First-principles data

At the SCAN level, KZnSb in #187 shows an effective mass of electrons of 0.05 mₑ. At the DFT (r2SCAN) level, rock-salt CsCl in Fm-3m shows an effective mass of electrons of 0.42 mₑ. At the MS2 level, zinc blende BAs shows an effective mass of electrons of 0.30 mₑ. According to GLLB-SC, ZnTe (uniaxial strain ε = +3% along [111]) has an effective mass of electrons of 0.10 mₑ. Experimentally, unstrained ZnTe (cubic (Td), F-43m) has an electron mass of 0.12 m_e (single crystal). According to DFT (r2SCAN), wurtzite ZnS in P63mc (-2% uniaxial strain along [0001]) has an effective mass of electrons of 0.20 mₑ. As measured, unstrained ZnS (P63mc) has an electron mass of 0.28 m_e (experimental value quoted from Madelung's 1992 compilation). According to GLLB-SC, AlBN₂ in #8 has an effective mass of electrons of 0.76 mₑ. According to MS2, In₄P₃Sb in #215 has an effective mass of electrons of 0.04 mₑ. At the DFT (PBEsol) level, matlockite-type SrFI (in the BaFI lattice) shows an effective mass of electrons of 0.29 mₑ. According to vdW-DF2, tetragonal PbTiO₃ ((001) biaxial strain, ε∥ = +2%, ε⊥ = 0) (remark: doubtful) has an effective mass of electrons of 0.90 mₑ. At the DFT (PBEsol) level, cubic SrCl₂ shows an effective mass of electrons of 0.38 mₑ. According to DFT (PBEsol), CsAu₃Te₂ in #164 (in the CsAu₃Se₂ lattice) has an effective mass of electrons of 0.23 mₑ. According to DFT (PBEsol), rutile-type SiO₂ has an effective mass of electrons of 0.44 mₑ. In the lab, SiO2 (amorphous) shows an electron mass of 0.5 m_e (film, tunnelling effective mass, thermally grown thin oxide, Fowler-Nordheim tunnelling).